Benchmark for C9H10N2O (P-1)

### Volume
| source | value | notes |
|---|---|---|
| r2SCAN+rVV10 | 8.47 Å³/atom | calculated |
| experiment | 9.96 Å³/atom | diffraction |
| experiment | 9.21 Å³/atom | 296 K, diffraction |